ZrHfFeS5 in P21/m by r²SCAN+rVV10 => volume 22 Å³/atom
LiCa4B3N6 in Im-3m by r²SCAN => volume 13 Å³/atom [lab value: volume 12.86 Å³/atom (diffraction)]
MgCaGe2 in Cmmm by r²SCAN => volume 23 Å³/atom
OsFeMn2 in P4/mmm by r²SCAN => volume 13 Å³/atom
SnCoY in Pnma by r²SCAN => volume 21 Å³/atom
KTcO5As in C2/c by r²SCAN => volume 13 Å³/atom
Y2FeNi2 in Cmce by r²SCAN => volume 18 Å³/atom
Pt2Mg2H in Cmce by PBEsol => volume 13 Å³/atom
Ti3Sb4 in C2/m, spin-unpolarized by r²SCAN+rVV10 => volume 22 Å³/atom
Ru3P4 in C2/m by r²SCAN+rVV10 => volume 14 Å³/atom
Sc2Au3P4 in P-1 by r²SCAN+rVV10 => volume 21 Å³/atom
Cu2NiGeP4 in P21 by r²SCAN+rVV10 => volume 16 Å³/atom
Sc3SrAs3 in C2/m by r²SCAN => volume 24 Å³/atom
Pd4Ge3Te5 in R3 by r²SCAN+rVV10 => volume 22 Å³/atom
MgTa in Cmme by r²SCAN => volume 20 Å³/atom
SiB2O5 in Ama2 by r²SCAN => volume 15 Å³/atom